Simulation summary

Measurements on AuSO4 (Pbca) find a volume of 14.71 Å³/atom (diffraction). vdW-DF-cx+U predicts that AuSO₄ (space group I-4) has an average volume per atom of 13.2 A^3/atom.